Computed values

| Compound | Space group | Case | Method | Result | measured |
|---|---|---|---|---|---|
| crednerite MnCuO2 | - | under uniaxial strain of -0.75% in the [010] direction | GGA-PBEsol | lattice constant a 5.533 Å; lattice constant b 2.854 Å; lattice constant c 5.849 Å; density 5.564 g/cm³; mean distance to the nearest neighbour 1.846 Å; shortest distance from O to its first shell of neighbours 1.820 Å | MnCuO2 (C2/m): a = 5.592, b = 2.883, c = 5.892 Å (on the paper's own axes); unstrained MnCuO2 (crednerite, C2/m): density 5.3 g/cm³ |
| Al2Ga3InN6 | P3m1, No. 156 | - | MACE-MPA-0 (machine-learned potential) | bulk modulus 162 GPa | - |